Benchmark for RbInMo2O8 (P-3m1)

Volume
- calculated, HSE06: 19.33 Å³/atom
- calculated, r2SCAN: 18.78 Å³/atom
- calculated, AFQMC on the volume (with the RPA's size correction): 18.52 Å³/atom
- calculated, PBEsol: 18.64 Å³/atom
- calculated, SevenNet-0 (machine-learned potential): 20.15 Å³/atom
- calculated, LDA: 17.42 Å³/atom
- calculated, PET-MAD-S 1.6 (machine-learned potential): 18.77 Å³/atom
- experiment: 18.62 Å³/atom (diffraction)

Lattice constant c
- calculated, r2SCAN: 7.597 Å
- calculated, HSE06: 7.78 Å
- experiment: 7.623 Å (diffraction)

Lattice constant a
- calculated, r2SCAN: 5.855 Å
- calculated, HSE06: 5.855 Å
- experiment: 5.817 Å (diffraction)